* cubic perovskite strontium titanate, -1.5% strain along the [001] axis, no transverse cell relaxation: GW (G0W0 from PBE) calculated band gap 3.32 eV; vs lab value: unstrained SrTiO3 (Pm-3m): band gap = 3.2 eV (bulk)
* orthorhombic ordered Sn0.5Si0.5O2 in Pmn2_1, #31, Pm configuration, 33% heteroatomic pairs: hybrid DFT (HSE06) calculated band gap 3.89 eV
* tetragonal Cs2AgSbCl6 (cesium silver antimony chloride) in I4/mmm, #139: hybrid DFT (HSE06) calculated band gap 2.06 eV
* PdNiTe4 in P2/m, -3% biaxial strain in the (001) plane: PBE+D3(BJ) calculated band gap 0.00 eV
* orthorhombic Cs2CoS2 (cesium cobalt sulfide) in Ibam, #72: DFT-LDA calculated band gap 0.00 eV
* trigonal Ga5BN4P2 in P3m1, #156: DFT (PBEsol) calculated band gap 0.00 eV
* In3Cu5O4 in C2, +2.25% biaxial strain in the (100) plane: HSE06+D3(BJ) (remark: doubtful: the step to a band edge, which was taken from another method's bands, may not hold here) calculated band gap 0.47 eV
* InSbTe3, 2D sheet, in-plane strain: +1.6%, biaxial: revPBE calculated band gap 0.42 eV
* trigonal SnPF in P3m1, #156, fixed SnAsF cell: PBE+D3(BJ) calculated band gap 0.75 eV
* cubic BaSrMgWO6 in F-43m, #216: HSE06@PBE calculated band gap 4.60 eV
* monoclinic InSb (indium antimonide) in C2/m, #12: DFT-LDA calculated band gap 0.00 eV; vs lab value: InSb (F-43m): band gap = 0.16 eV
* Mg3ZnSe4 in P3m1, on the lattice of Cd3ZnSe4: hybrid DFT (HSE06) calculated band gap 2.80 eV
* monoclinic TiMoGe4 (titanium molybdenum germanide) in P2/c, #13: DFT (PBEsol) calculated band gap 0.00 eV
* hexagonal lanthanum oxide in P-3m1, #164, under biaxial strain of -1.6% in the (0001) plane: DFT-LDA calculated band gap 3.72 eV; vs lab value: unstrained La2O3 (P-3m1): band gap = 5.4 eV
* TiOCl (titanium(III) oxychloride), 2D sheet, in-plane strain: +2.4%, biaxial: WC calculated band gap 0.00 eV
* rhombohedral ordered In1.5Ga0.5O3 in R3, #146: DFT-LDA calculated band gap 1.30 eV